Calculated properties

| formula | case | method | volume [A^3/atom] | experiment |
|---|---|---|---|---|
| molybdenum | (110) biaxial strain, ε = -1.6% | PET-OMAD-S (machine-learned potential) | 15.1 | unstrained Mo (Im-3m): volume 15.59 Å³/atom (diffraction) |